{"compound": "B3 MgO", "method": "PET-OMat-S+D3(BJ) (machine-learned potential)", "volume [Å³ per atom]": 12.0, "measured": "MgO (Fm-3m): volume = 9.34 Å³/atom (diffraction)"}